Simulation summary

Crystal  Symmetry  Theory  R2SCAN gap without the coupling [eV]  measured
tetragonal yttrium orthoniobate  -  r²SCAN  4.36  YNbO4 (monoclinic fergusonite, C2/c): band gap 4.56 eV (powder, 300 K, diffuse reflectance)
monoclinic Hg3Te2IBr  C2/m  r²SCAN  1.50  -
cubic TiRuOsGe  F-43m  r²SCAN  0.05  -
KCeBr5  C2/c  r²SCAN  1.20  -
Hf3O3N2  Cm  r²SCAN  3.69  -
C11H15NO  P-1  r²SCAN  4.19  -
RaBe3O4  P-62c  r²SCAN  4.22  -
trigonal SrCaPCl  P3m1  r²SCAN  2.28  -
rhombohedral AcMg3P3  R-3  r²SCAN  1.72  -
orthorhombic BaYCuSe3  Cmcm  r²SCAN  1.22  -
triclinic C15H15F3N4O2  P-1  r²SCAN  2.69  -
monoclinic molybdenum tetrafluoride oxide (MoOF4)  P21/c  r²SCAN  4.24  -
NaBiF6  R-3  r²SCAN  3.92  -
rhombohedral Cu2TeCl6  R-3  r²SCAN  1.64  -
orthorhombic Ca2ZnZrS5  Cmc21  r²SCAN  1.24  -
orthorhombic ordered Hg0.25Cd0.75S  Pmn21  r²SCAN  1.18  -
GaPaI6  C2/m  r²SCAN  1.00  -
SrZnUO5  C2/c  r²SCAN  2.01  -
monoclinic BaPd(SeO3)2  C2/c  r²SCAN  1.94  band gap 2.15 eV (powder, diffuse reflectance absorption edge)
tetragonal Rb2CaMgSb2  P-4m2  r²SCAN  1.71  -
triclinic C10H5ClO3  P-1  r²SCAN  2.56  -
RbSrH2F  P4/mmm  r²SCAN  3.14  -
monoclinic Pb3Al2F12  P21/c  r²SCAN  5.75  -
NaY(SO4)2  P21/m  r²SCAN  6.12  -